Task: estimate the DFT-r2SCAN result for Sn$_{2}$ZnHgCu$_{2}$Li$_{2}$S$_{8}$ (space group P$\bar{4}$).
Answer: volume 21.3 A^3/atom

Q: What does DFT-r2SCAN give for Nb$_{2}$SnPbS$_{4}$ (space group P3m1)?
A: The modulus of rigidity is 18 GPa and the Young modulus is 49 GPa.

Q: What does r2SCAN+rVV10 give for CdLu$_{2}$Se$_{4}$ (space group Pnma)?
A: The volume is 26.7 A^3/atom.

Task: estimate the vdW-DF-cx result for CuBa$_{2}$ (space group R3m).
Answer: volume 42.2 A^3/atom

Q: What does DFT-r2SCAN give for Cr$_{5}$B$_{3}$ (space group I4/mcm)?
A: The volume is 9.0 A^3/atom.
In experiments on Cr5B3 (I4/mcm), the volume is 9.91 Å³/atom (diffraction).

Task: estimate the r2SCAN+rVV10 result for Cd2ZnSe3 (space group Pnma).
Answer: magnetic moment per atom 0.00 Bohr magnetons per atom

Task: estimate the HSE06+D3 result for AlGa$_{2}$InAs$_{4}$ (space group I$\bar{4}$2m).
Answer: formation energy from the elements -0.41 eV atom⁻¹

Task: estimate the DFT-r2SCAN result for Zn$_{2}$BiBa$_{3}$RbGe$_{3}$O$_{14}$ (space group P2$_{1}$).
Answer: calculated density 5.19 g/cm³, E$_{hull}$ (compound itself excluded from the hull) 50 meV per atom and crystal binding energy relative to isolated atoms 4.71 eV atom⁻¹

Task: estimate the derived from HSE06, and from the study of self-trapping (r2SCAN, with the carrier's self-interaction removed), with any spin-orbit correction result for rutile ZnF2 (space group P42/mnm).
Answer: theoretical conduction band minimum relative to the small hole polaron level, with any spin-orbit correction to E$_{g}$ 3.58 eV

Q: What does r2SCAN+rVV10 give for Bi$_{2}$MnTeO$_{14}$Se$_{2}$ (space group P$\bar{3}$1c)?
A: The bulk modulus is 50 GPa.

Q: What does DFT-r2SCAN give for KTlAl2As4S10 (space group P1)?
A: The formation energy from the elements is -0.66 eV atom⁻¹.

Task: estimate the DFT-r2SCAN result for Au$_{3}$Zr$_{6}$C$_{4}$ (space group P6$_{3}$/mmc) (remark: the magnetic order is undecided).
Answer: magnetic moment per atom 0.05 Bohr magnetons per atom